Computed values

Formula & Symmetry & Case & Method & Volume [Å³ per atom] & measured \\
\hline
Sr2CuO2F & R-3m & - & DFT-PBEsol & 18 & - \\
In5Al3Sb8 & Cm & - & DFT-HSE06 & 33 & - \\
Mo3WSe12 & R-3 & - & PET-OMAD-S (machine-learned potential) & 21 & - \\
VSn & I4/mmm & - & DFT-HSE06 & 19 & - \\
BNbO4 & I-4 & - & vdW-DF3-opt1 & 18 & BNbO4 (I41/amd): volume 8.81 Å³/atom (diffraction) \\
K4BrCl3 & Imm2 & - & DFT-r2SCAN & 40 & - \\
PtZnIn & F-43m & - & DFT-HSE06 & 20 & - \\
Tl2CdZnF6 & P4/mmm & at 4 GPa & PET-MAD-S 1.6 (machine-learned potential) & 15 & - \\